{"formula": "Nb7Mo", "sg": "P4/mmm, #123", "case": "+0.75% biaxial strain parallel to (110)", "xc": "r²SCAN", "cell parameter a [Å]": 3.269, "c [Å]": 13.27, "density ρ [g/cc]": 8.738, "nearest-neighbor distance averaged over all atoms [Å]": 2.811, "minimum first-shell distance around Nb [Å]": 2.782, "longest center-to-vertex distance in the Nb coordination polyhedron [Å]": 3.375}
{"formula": "UIrAl", "sg": "P-62m, #189", "experiment": "a = 6.958 Å (295 K)", "xc": "PBEsol", "cell parameter a [Å]": 6.795, "c [Å]": 4.085, "density ρ [g/cc]": 13.94, "nearest-neighbor distance averaged over all atoms [Å]": 2.704}
{"formula": "Hf2Ag2ZnF14", "sg": "C2/m", "xc": "r²SCAN", "cell parameter a [Å]": 8.956, "cell length b [Å]": 6.630, "c [Å]": 9.056, "density ρ [g/cc]": 5.585, "nearest-neighbor distance averaged over all atoms [Å]": 2.018, "lattice angle β of the conventional cell [degrees]": 91.17}
{"formula": "C5H3Cl2HgI2N", "sg": "C2/c, #15", "experiment": "a = 30.27, b = 4.266, c = 18.671 Å (single crystal, 110 K, single-crystal X-ray diffraction, on the paper's own axes)", "xc": "r2SCAN+D3(BJ)", "cell parameter a [Å]": 30.09, "cell length b [Å]": 4.300, "c [Å]": 18.59, "density ρ [g/cc]": 3.672, "nearest-neighbor distance averaged over all atoms [Å]": 1.565, "lattice angle β of the conventional cell [degrees]": 115.1}
{"formula": "YPdGeSi", "sg": "Cmcm, #63", "case": "+1.5% biaxial strain parallel to (010)", "xc": "r²SCAN", "cell parameter a [Å]": 4.158, "cell length b [Å]": 17.02, "c [Å]": 4.269, "density ρ [g/cc]": 6.510, "nearest-neighbor distance averaged over all atoms [Å]": 2.610, "minimum first-shell distance around Si [Å]": 2.413}
{"formula": "Ta3Sn", "sg": "Pm-3n", "case": "at 8 GPa", "experiment": "Ta3Sn (A15, Pm-3n) at ambient pressure: a = 5.276 Å", "xc": "r²SCAN", "cell parameter a [Å]": 5.231, "density ρ [g/cc]": 15.35, "nearest-neighbor distance averaged over all atoms [Å]": 2.693, "minimum first-shell distance around Ta [Å]": 2.615, "longest center-to-vertex distance in the Ta coordination polyhedron [Å]": 3.203, "ΔV/V0 [%]": -3.794}
{"formula": "Rb3MnO4", "sg": "I-42m, #121", "xc": "HSE06", "cell parameter a [Å]": 6.798, "c [Å]": 7.319, "density ρ [g/cc]": 3.685, "nearest-neighbor distance averaged over all atoms [Å]": 2.122, "minimum first-shell distance around Rb [Å]": 2.749, "longest center-to-vertex distance in the Rb coordination polyhedron [Å]": 3.024}
{"formula": "Sn3SeTe2", "sg": "P-3m1", "case": "-0.5% uniaxial strain along [0001]", "xc": "r²SCAN", "cell parameter a [Å]": 4.434, "c [Å]": 10.74, "density ρ [g/cc]": 6.265, "nearest-neighbor distance averaged over all atoms [Å]": 3.103, "minimum first-shell distance around Se [Å]": 3.037, "longest center-to-vertex distance in the Se coordination polyhedron [Å]": 3.037}
{"formula": "La (lanthanum metal)", "sg": "Im-3m, #229", "case": "at p = 2 GPa", "experiment": "La (bcc, Im-3m) at ambient pressure: density 5.97 g/cm³; La (γ, bcc, Im-3m) at ambient pressure: a = 4.26 Å (above 865 C)", "xc": "r²SCAN", "cell parameter a [Å]": 4.147, "density ρ [g/cc]": 6.470, "nearest-neighbor distance averaged over all atoms [Å]": 3.591}
{"formula": "ScInAl2N4", "sg": "P3m1, #156", "case": "ε_[0001] = -1%, uniaxial", "xc": "PBEsol", "cell parameter a [Å]": 3.318, "c [Å]": 10.54, "density ρ [g/cc]": 4.457, "nearest-neighbor distance averaged over all atoms [Å]": 1.944, "minimum first-shell distance around In [Å]": 2.081, "longest center-to-vertex distance in the In coordination polyhedron [Å]": 2.192}
{"formula": "HgZn2Cd2STe4", "sg": "P1, #1", "xc": "r²SCAN", "cell parameter a [Å]": 7.621, "cell length b [Å]": 7.663, "c [Å]": 11.65, "density ρ [g/cc]": 6.014, "nearest-neighbor distance averaged over all atoms [Å]": 2.584}
{"formula": "K4NiO4", "sg": "C2/m, #12", "case": "spin-unpolarized", "xc": "r²SCAN", "cell parameter a [Å]": 8.812, "cell length b [Å]": 6.207, "c [Å]": 5.917, "density ρ [g/cc]": 2.952, "nearest-neighbor distance averaged over all atoms [Å]": 2.193}
{"formula": "Ga3PAsSb", "sg": "P3m1", "case": "+1% uniaxial strain along [0001]", "xc": "r²SCAN", "cell parameter a [Å]": 4.062, "c [Å]": 40.33, "density ρ [g/cc]": 5.033, "nearest-neighbor distance averaged over all atoms [Å]": 2.449, "minimum first-shell distance around Ga [Å]": 2.364, "longest center-to-vertex distance in the Ga coordination polyhedron [Å]": 2.671}
{"formula": "Cr2TaMoC4", "sg": "Pmm2, #25", "case": "ε_[010] = +1.5%, uniaxial", "xc": "r²SCAN", "cell parameter a [Å]": 2.852, "cell length b [Å]": 5.529, "c [Å]": 4.945, "density ρ [g/cc]": 9.136, "nearest-neighbor distance averaged over all atoms [Å]": 2.098, "minimum first-shell distance around Ta [Å]": 2.226}
{"formula": "Nb6Co7 mu phase", "case": "ε_[0001] = +2%, uniaxial", "xc": "PBEsol", "cell parameter a [Å]": 4.781, "c [Å]": 26.19, "density ρ [g/cc]": 9.319, "nearest-neighbor distance averaged over all atoms [Å]": 2.509, "minimum first-shell distance around Nb [Å]": 2.612, "longest center-to-vertex distance in the Nb coordination polyhedron [Å]": 3.089}
{"formula": "Co8Sn", "sg": "I4/mmm, #139", "case": "spin-unpolarized", "xc": "PBEsol", "cell parameter a [Å]": 7.472, "c [Å]": 3.511, "density ρ [g/cc]": 9.998, "nearest-neighbor distance averaged over all atoms [Å]": 2.358}
{"formula": "BaCu3O4", "sg": "Cmmm, #65", "case": "ε_[001] = +1.5%, uniaxial", "experiment": "BaCu3O4 (Cmmm): a = 5.54, b = 10.97, c = 3.94 Å (diffraction, on the paper's own axes)", "xc": "r²SCAN", "cell parameter a [Å]": 5.511, "cell length b [Å]": 10.98, "c [Å]": 4.003, "density ρ [g/cc]": 5.374, "nearest-neighbor distance averaged over all atoms [Å]": 2.035, "minimum first-shell distance around Ba [Å]": 2.824}
{"formula": "Ge3Si", "sg": "P21/m, #11", "xc": "r²SCAN", "cell parameter a [Å]": 6.524, "cell length b [Å]": 3.952, "c [Å]": 6.835, "density ρ [g/cc]": 4.636, "nearest-neighbor distance averaged over all atoms [Å]": 2.411, "lattice angle β of the conventional cell [degrees]": 90.01}
{"formula": "C2F3N", "sg": "Cmc21, #36", "case": "at p = 3 GPa", "xc": "HSE06+D3", "cell parameter a [Å]": 6.487, "cell length b [Å]": 5.507, "c [Å]": 8.136, "density ρ [g/cc]": 2.172, "nearest-neighbor distance averaged over all atoms [Å]": 1.269, "average F-site bond length (first coordination sphere) [Å]": 1.330}
{"formula": "C14H16N2O6", "sg": "P-1, #2", "case": "at p = 4 GPa", "xc": "r2SCAN+D3(BJ)", "cell parameter a [Å]": 3.801, "cell length b [Å]": 8.326, "c [Å]": 8.913, "density ρ [g/cc]": 1.851, "nearest-neighbor distance averaged over all atoms [Å]": 1.170, "minimum first-shell distance around H [Å]": 1.005}
{"formula": "Mn5Ga", "sg": "Cmmm, #65", "xc": "PBEsol", "cell parameter a [Å]": 3.817, "cell length b [Å]": 9.155, "c [Å]": 3.816, "density ρ [g/cc]": 8.579, "nearest-neighbor distance averaged over all atoms [Å]": 2.384}
{"formula": "Li2AgAsSeS3", "sg": "Cm", "xc": "HSE06", "cell parameter a [Å]": 8.141, "cell length b [Å]": 8.082, "c [Å]": 6.638, "density ρ [g/cc]": 3.553, "nearest-neighbor distance averaged over all atoms [Å]": 2.303, "lattice angle β of the conventional cell [degrees]": 127.3}
{"formula": "Fe4ZnGa", "sg": "C2/m, #12", "case": "parallel spins", "xc": "PBEsol", "cell parameter a [Å]": 8.579, "cell length b [Å]": 4.028, "c [Å]": 4.994, "density ρ [g/cc]": 8.473, "nearest-neighbor distance averaged over all atoms [Å]": 2.444}
{"formula": "MgCdZn4Se6", "sg": "P3m1, #156", "case": "ε_[1-100] = -2.25%, uniaxial", "xc": "HSE06", "cell parameter a [Å]": 4.045, "c [Å]": 20.31, "density ρ [g/cc]": 4.955, "nearest-neighbor distance averaged over all atoms [Å]": 2.482, "minimum first-shell distance around Mg [Å]": 2.527, "longest center-to-vertex distance in the Mg coordination polyhedron [Å]": 2.576}
{"formula": "MnP-type molybdenum monoarsenide", "case": "ε_[010] = +0.75%, uniaxial", "xc": "r²SCAN", "cell parameter a [Å]": 6.025, "cell length b [Å]": 3.406, "c [Å]": 6.362, "density ρ [g/cc]": 8.694, "nearest-neighbor distance averaged over all atoms [Å]": 2.537, "minimum first-shell distance around As [Å]": 2.537}
{"formula": "WMoRuNi", "sg": "Pmm2, #25", "xc": "r²SCAN", "cell parameter a [Å]": 2.755, "cell length b [Å]": 4.323, "c [Å]": 4.685, "density ρ [g/cc]": 13.08, "nearest-neighbor distance averaged over all atoms [Å]": 2.650}
{"formula": "CaRu2BGe2", "sg": "P4/mmm, #123", "xc": "r²SCAN", "cell parameter a [Å]": 4.147, "c [Å]": 5.507, "density ρ [g/cc]": 6.982, "nearest-neighbor distance averaged over all atoms [Å]": 2.326}
{"formula": "Al4SnSiTe2", "sg": "I-4, #82", "xc": "HSE06", "cell parameter a [Å]": 6.078, "c [Å]": 12.22, "density ρ [g/cc]": 3.751, "nearest-neighbor distance averaged over all atoms [Å]": 2.543, "minimum first-shell distance around Al [Å]": 2.443, "longest center-to-vertex distance in the Al coordination polyhedron [Å]": 2.766}
{"formula": "La3Au2", "sg": "I4/mmm, #139", "xc": "r²SCAN", "cell parameter a [Å]": 3.816, "c [Å]": 19.75, "density ρ [g/cc]": 9.358, "nearest-neighbor distance averaged over all atoms [Å]": 3.225, "minimum distance from Au to any other atom [Å]": 3.206}
{"formula": "CuInTe2", "sg": "I-42d", "experiment": "a = 6.167 Å (chalcopyrite), density 6.1 g/cm³ (chalcopyrite)", "xc": "r²SCAN", "cell parameter a [Å]": 6.233, "c [Å]": 12.49, "density ρ [g/cc]": 5.937, "nearest-neighbor distance averaged over all atoms [Å]": 2.645}
{"formula": "Hf2Zr2S7Se", "sg": "P3m1", "case": "+1% uniaxial strain along [0001]", "xc": "HSE06+D3", "cell parameter a [Å]": 3.651, "c [Å]": 24.48, "density ρ [g/cc]": 4.952, "nearest-neighbor distance averaged over all atoms [Å]": 2.555, "minimum first-shell distance around Zr [Å]": 2.541, "longest center-to-vertex distance in the Zr coordination polyhedron [Å]": 2.672}
{"formula": "LaNbVSi2C", "sg": "P4/mmm, #123", "case": "at p = 15 GPa", "xc": "PBEsol", "cell parameter a [Å]": 4.067, "c [Å]": 21.70, "density ρ [g/cc]": 6.492, "nearest-neighbor distance averaged over all atoms [Å]": 2.237, "minimum first-shell distance around C [Å]": 2.034, "longest center-to-vertex distance in the C coordination polyhedron [Å]": 2.046}